Benchmark for C8H34Co4N4O18P6 (P-1)

### Volume
| source | value | notes |
|---|---|---|
| r²SCAN+rVV10 | 9.54 Å³/atom | calculated |
| experiment | 10.04 Å³/atom | 293 K, diffraction |